Q: What does DFT-r2SCAN give for HgZnCdSe3 in Cc (+1% uniaxial strain along [010])?
A: The volume is 26.9 Å³ per atom.

Q: What does DFT-PBEsol give for cubic ZrIr₂Zn in Fm-3m, no. 225?
A: The resistivity at 300 K is 12.4 μΩ cm.

Task: estimate the DFT-PBEsol result for rhombohedral HgZnSSe in R3m, no. 160 (ε_biax = -0.5% in the (0001) plane) (remark: without LO-TO splitting).
Answer: top optical phonon 294 cm⁻¹

Q: What does PET-OMAD-S (machine-learned potential) give for trigonal SiC in P3m1, no. 156 (uniaxially strained by +1.5% along [11-20])?
A: The energy relative to the unstrained cell is 3.118 meV/atom and the uniaxial stress, positive in tension is 6.388 GPa.

Task: estimate the DFT-r2SCAN result for monoclinic LaThN₂I in P2₁/m, no. 11 (under 2 GPa).
Answer: volume 25.1 Å³ per atom

Task: estimate the PBEsol+DMFT result for BaPdO3 in P63mc (-2.4% uniaxial strain along [11-20]).
Answer: computed band gap 2.62 eV

Q: What does PET-MAD-S 1.6 (machine-learned potential) give for rhombohedral RaGa₂H₆ in R3m, no. 160?
A: The volume is 17.6 Å³ per atom.

Q: What does EAM (force field) give for Ta3Au2 in I4/mmm (remark: doubtful: it relaxed to a cell whose proportions differ from the given one's by over 8%)?
A: The lowest optical phonon at the zone centre (negative if imaginary) is 69.44 cm⁻¹.

Task: estimate the HSEsol result for hexagonal FeS in P6₃/mmc, no. 194.
Answer: volume 12.6 Å³ per atom
As measured, FeS (P-62c) has a volume of 15.10 Å³/atom (diffraction).

Q: What does DFT-r2SCAN give for rhombohedral Cu₃VS₃Se in R3m, no. 160?
A: The hole mass (harmonic mean over directions) is 0.684 m_e.

Task: estimate the DFT-r2SCAN result for MgCaGe2P4 in I-4.
Answer: energy of formation -0.46 eV per atom

Task: estimate the vdW-DF result for monoclinic Sr₃WO₆ in C2/m, no. 12.
Answer: hole mass (harmonic mean over directions) 2.774 m_e